B2 RuGa (space group Pm-3m) by LDA → mean density of states in a window of roughly ±0.2 eV centred on E_F 0.870 states/eV per atom, average electron speed at the Fermi level 4.909 10⁵ m/s, direction-averaged Drude plasma frequency 7.693 eV, ⟨ρλ⟩ (orientational average) 5.610 10⁻¹⁶ Ω m²
fcc Ir (space group Fm-3m), +3% biaxial strain in the (001) plane, other dimensions held by r2SCAN → mean density of states in a window of roughly ±0.2 eV centred on E_F 0.976 states/eV per atom, average electron speed at the Fermi level 7.485 10⁵ m/s, direction-averaged Drude plasma frequency 10.18 eV, basal-plane Drude plasma energy ħω_p 10.25 eV, ħω_p,c 10.04 eV, ⟨ρλ⟩ (orientational average) 3.885 10⁻¹⁶ Ω m²; vs observed: Ir (Fm-3m): product of resistivity and mean free path = 3.8 10⁻¹⁶ Ω m² (film, 295 K, by Fuchs' model, Fuchs-Sondheimer fit of resistivity against thickness)
Na (space group Im-3m) by PBE → mean density of states in a window of roughly ±0.2 eV centred on E_F 0.455 states/eV per atom, average electron speed at the Fermi level 10.70 10⁵ m/s
CaCuO2 (space group P4/mmm), at a pressure of 20 GPa by PBE+D3 → mean density of states in a window of roughly ±0.2 eV centred on E_F 0.170 states/eV per atom, average electron speed at the Fermi level 6.721 10⁵ m/s
NbWCo6 (space group P-6m2) by r2SCAN → mean density of states in a window of roughly ±0.2 eV centred on E_F 0.891 states/eV per atom, arithmetic mean of the Voigt and Reuss shear moduli 144.9 GPa, E_Hill 371.8 GPa, elastic stiffness c11 487.4 GPa, elastic stiffness c12 194.8 GPa, elastic stiffness c13 166.9 GPa
SnS (tin(II) sulfide) (space group P4_2/mmc), in the unit cell of PtS by PBE → mean density of states in a window of roughly ±0.2 eV centred on E_F 0.524 states/eV per atom
TaMoCO (space group P3m1), in the unit cell of TaMoCN by PBE → mean density of states in a window of roughly ±0.2 eV centred on E_F 0.513 states/eV per atom, average electron speed at the Fermi level 4.071 10⁵ m/s
ZrOs (space group Pm-3m) by PBEsol → mean density of states in a window of roughly ±0.2 eV centred on E_F 0.203 states/eV per atom, arithmetic mean of the Voigt and Reuss shear moduli 108.8 GPa, E_Hill 281.8 GPa, elastic stiffness c11 401.3 GPa, elastic stiffness c12 141.7 GPa, elastic stiffness c44 96.77 GPa